First-principles data

- Ca2SiO4 (P21/m, monoclinic): rigid-ion Morse (force field) (remark: doubtful) bulk modulus B 102 GPa; vs measured: Ca2SiO4 (P21/c): bulk modulus 103 GPa (powder)
- In2Al5As7 (I-4m2): DFT (PBEsol) bulk modulus B 67 GPa
- RbI (P63/mmc, hexagonal): PET-OMAD-S (machine-learned potential) bulk modulus B 11 GPa; vs measured: RbI (Fm-3m): bulk modulus 10.6 GPa (300 K)
- LiIn2PS2 (I-4m2, tetragonal): PET-OMat-S (machine-learned potential) bulk modulus B 42 GPa
- Sr2CaSbCl3 (P4/mmm, tetragonal): PBEsol+D3 bulk modulus B 33 GPa
- NaAcPb2Se4 (I4/mmm, tetragonal): MACE-MPA-0 (machine-learned potential) bulk modulus B 41 GPa
- ZrMn2Co2Cu (Imm2, orthorhombic): DFT (PBEsol) (remark: not the ground state) bulk modulus B 188 GPa
- ordered V2CS0.5Se0.5 (P-6m2, hexagonal): MACE-MPA-0 (machine-learned potential) bulk modulus B 152 GPa
- ordered MgHf0.5Ti0.5N2 (P2/m, monoclinic): PET-OMAD-S (machine-learned potential) bulk modulus B 198 GPa
- ordered Hg0.5Zn0.5Se0.625S0.375 (P1, triclinic): Stillinger-Weber (force field) bulk modulus B 67 GPa
- Rb2InBiBr4Cl2 (P1, triclinic): PET-MAD-S 1.6 (machine-learned potential) bulk modulus B 12 GPa
- ordered AuIn0.5Ga0.5O2 (Pnnm, orthorhombic): DFT (PBEsol) bulk modulus B 152 GPa
- ordered Ga0.5Al0.5P0.75Sb0.25 (R3m, rhombohedral): PET-OMat-S (machine-learned potential) bulk modulus B 65 GPa
- Ag3SeF2 (Immm): SevenNet-0 (machine-learned potential) (remark: doubtful: it relaxed to a cell whose proportions differ from the given one's by over 8%) bulk modulus B 51 GPa
- CaIrZn (Imma, orthorhombic): PET-OMAD-S (machine-learned potential) bulk modulus B 113 GPa
- BaPb3F8 (Pm-3m, cubic): DFT (PBEsol) bulk modulus B 72 GPa
- Ga2Se2S3 (C2/m, monoclinic): HSE06+D3(BJ) bulk modulus B 28 GPa
- Mo4Ir3Pt (Cmm2, orthorhombic): DFT (PBEsol) bulk modulus B 331 GPa
- ordered K3AuSe0.5S1.5 (R3, rhombohedral): PET-OMAD-S (machine-learned potential) bulk modulus B 20 GPa
- AuCuInGaTe4 (I-4): PET-OMAD-S (machine-learned potential) bulk modulus B 51 GPa
- AgInTe2 (I-42d): PET-OMAD-S (machine-learned potential) bulk modulus B 40 GPa; vs measured: bulk modulus 34.01 GPa (powder)
- ordered Ga0.8Al0.2P (I-4m2, tetragonal): PET-OMAD-S (machine-learned potential) bulk modulus B 79 GPa
- Ba3As2 (P-3m1): DFT (PBEsol) bulk modulus B 34 GPa
- Ca2IrPt3 (R-3m): DFT (PBEsol) bulk modulus B 161 GPa
- BaCaAgBi (F-43m, cubic): MACE-MPA-0 (machine-learned potential) bulk modulus B 24 GPa
- Ag3TeF (R3, rhombohedral): DFT (PBEsol) bulk modulus B 43 GPa
- BiSeI (P63mc, hexagonal): vdW-DF-cx bulk modulus B 25 GPa
- ordered AlTe0.25Se0.5S0.25 (Pm, monoclinic): rVV10 bulk modulus B 29 GPa
- V6CN2 (P312, trigonal): DFT (PBEsol) bulk modulus B 283 GPa
- Rb2TeBr4I2 (I4/m, tetragonal): PET-OMat-S (machine-learned potential) bulk modulus B 7 GPa
- La2Sr2S3OCl2 (Pm, monoclinic): r2SCAN meta-GGA bulk modulus B 14 GPa
- ordered Cd0.2Hg0.4Zn0.4S (R3m, rhombohedral): SevenNet-0 (machine-learned potential) bulk modulus B 54 GPa